{"formula": "Mo-Pt-Ag compound Mo₂PtAg", "sg": "Pmm2", "case": "-2.4% uniaxial strain along [010]", "xc": "EAM (force field)", "strain energy per atom [meV/atom]": 5.245, "stress along the uniaxial loading direction (positive for tension) [GPa]": -4.211}
{"formula": "copper indium telluride CuInTe₂", "case": "freestanding sheet", "xc": "DFT-PBEsol", "remark": "doubtful: it includes the strain energy of another functional's geometry", "E_f [eV atom⁻¹]": -0.03}
{"formula": "Ti4N4SO", "sg": "Cm", "xc": "DFT-PBE", "average electron effective mass [m0]": 1.01}
{"formula": "Lu2Ni21B6", "sg": "Fm-3m", "xc": "DFT-PBE", "E_f [eV atom⁻¹]": -0.37}
{"formula": "lanthanum manganese aluminum oxide La₃MnAl₂O₉", "sg": "P4/mmm", "xc": "DFT-PBE", "ρ [g/cm^3]": 6.521, "average nearest-neighbor distance ⟨dNN⟩ [angstrom]": 2.068, "length of lattice vector a [angstrom]": 3.848, "lattice constant c [angstrom]": 11.52, "Mn-site bond length averaged over the 6 nearest neighbours [angstrom]": 1.946}
{"formula": "barium strontium titanium oxide BaSrTi₂O₆", "sg": "R3m", "case": "-1.6% biaxial strain in the (0001) plane", "xc": "DFT-PBE", "remark": "doubtful", "mh* (harmonic average over directions) [m0]": 1.202}
{"formula": "ZrNiGe2Si2", "sg": "C2", "xc": "DFT (r2SCAN)", "density of states within about 0.2 eV of the Fermi energy [states/eV per atom]": 0.525}
{"formula": "3R-CaSi₂", "sg": "R3̄m", "case": "started as R-3m (form 1)", "xc": "DFT (r2SCAN)", "E_f [eV atom⁻¹]": -0.42, "experimental value": "CaSi2 (C12, R-3m): formation enthalpy -151 kJ/mol (298 K)"}
{"formula": "rutile SnO₂", "sg": "P4₂/mnm", "case": "at 6 GPa", "xc": "HSE06@PBE", "calculated bandgap [eV]": 3.34, "experimental value": "SnO2 (rutile, P42/mnm) at ambient pressure: band gap 3.5 eV"}
{"formula": "gallium nitride Ga₄N", "sg": "Pm3̄m", "xc": "DFT (r2SCAN)", "remark": "without LO-TO splitting", "top zone-centre optical mode [1/cm]": 248}
{"formula": "YGaN2", "sg": "P3m1", "xc": "DFT-PBEsol", "remark": "doubtful", "mean electronic dielectric constant ε∞": 7.347}
{"formula": "Mn-Fe-Co compound MnFeCo₂", "sg": "P4/mmm", "xc": "DFT-PBE", "density of states within about 0.2 eV of the Fermi energy [states/eV per atom]": 0.547, "Fermi velocity averaged over the Fermi surface [10⁵ m/s]": 2.946, "near-EF spin polarization [%]": 61.57, "highest spin moment of any atom [μ_B]": 3.051}
{"formula": "Mn₂SSe", "sg": "P6̄m2", "xc": "DFT-PBE", "Fermi velocity averaged over the Fermi surface [10⁵ m/s]": 2.931, "highest spin moment of any atom [μ_B]": 3.557}
{"formula": "Li₄Cl₃Br", "sg": "Cmmm", "xc": "vdW-DF2", "compression modulus [GPa]": 33}
{"formula": "Ga₃InSe₃S", "sg": "P3m1", "xc": "rev-vdW-DF2", "mean atomic volume [Å^3/atom]": 25.2}
{"formula": "PbAu₂PSb", "sg": "Amm2", "xc": "DFT (r2SCAN)", "density of states within about 0.2 eV of the Fermi energy [states/eV per atom]": 0.349}
{"formula": "Al₂PAs", "sg": "R3m", "case": "+3% biaxial strain in the (0001) plane", "xc": "HSE06@PBE", "calculated bandgap [eV]": 1.99}
{"formula": "NaBr", "sg": "Fm-3m", "case": "on the lattice of AgBr", "xc": "DFT-PBEsol", "compression modulus [GPa]": 38, "experimental value": "unstrained NaBr (NaCl structure, Fm-3m): bulk modulus 19.9 GPa (298 K, adiabatic)"}
{"formula": "PbSnGeSiO₈", "sg": "P2", "xc": "DFT-PBEsol", "mean atomic volume [Å^3/atom]": 10.5}
{"formula": "In4P2NSb", "sg": "R3m", "xc": "DFT (r2SCAN)", "calculated bandgap [eV]": 0.00}
{"formula": "zinc sulfide ZnS", "sg": "P6₃/mmc", "xc": "PBE+D3(BJ)", "remark": "doubtful: it includes the strain energy of another functional's geometry", "E_f [eV atom⁻¹]": -0.60, "experimental value": "ZnS (F-43m): formation enthalpy -206 kJ/mol, or -1.07 eV/atom (298 K, thermochemical tables)"}
{"formula": "Mn-Ru-Co compound MnRu₂Co", "sg": "P3m1", "xc": "LDA (VWN)", "magnetic moment per atom [μB/atom]": 0.00}
{"formula": "4H-ZnSe", "sg": "P63mc", "xc": "RPBE", "remark": "doubtful: it includes the strain energy of another functional's geometry", "E_f [eV atom⁻¹]": -0.65, "experimental value": "ZnSe (F-43m): formation enthalpy -159.1 kJ/mol, or -0.8245 eV/atom (298 K)"}
{"formula": "InBN₂", "sg": "Cm", "case": "+3% uniaxial strain along [010]", "xc": "DFT (r2SCAN)", "mean atomic volume [Å^3/atom]": 11.5}